Calculated properties

- K2UZrO6 (space group No. 225): DFT (PBEsol) static εr 26.6
- Ag3YCl6 (space group No. 148): r2SCAN meta-GGA static εr 9.1
- KCuI2 (space group No. 140): r2SCAN+rVV10 static εr 6.8
- Sc2O3 (space group No. 167): r2SCAN meta-GGA static εr 19.0; vs experiment: Sc2O3 (Ia-3): static permittivity 14
- BiSbTeSe2 (space group No. 160): r2SCAN+rVV10 static εr 120.0; vs experiment: BiSbTeSe2 (alloy, R-3m): static permittivity 200 (in the basal plane, Drude-Lorentz fit of far-infrared reflectivity)
- Ba2HfO4 (space group No. 139): r2SCAN meta-GGA static εr 29.1
- KVO3 (space group No. 57): r2SCAN meta-GGA static εr 12.1; vs experiment: static permittivity 9.5 (single crystal, along Z)
- 3R-Lu2CCl2: r2SCAN+D4 static εr 20.9
- HgMo3Se6 (space group No. 187): r2SCAN+rVV10 static εr 14.2
- CsNaTiO3 (space group Cmcm): r2SCAN meta-GGA static εr 10.7
- LiReO4 (space group No. 88): r2SCAN meta-GGA static εr 18.5
- RbSe (space group No. 189): r2SCAN+rVV10 static εr 5.4
- Cs2Bi2GeTe5 (space group No. 160): r2SCAN+rVV10 static εr 81.5
- α-MoO3: r2SCAN+rVV10 static εr 15.5; vs experiment: static permittivity 17 (at 1 kHz)
- Li2TiO3 (space group No. 44): r2SCAN meta-GGA static εr 48.7; vs experiment: Li2TiO3 (phase not stated): static permittivity 24.01 (ceramic, microwave, sintered with LiF aid at 950 C)
- SrAu2O4 (space group No. 88): r2SCAN meta-GGA static εr 9.6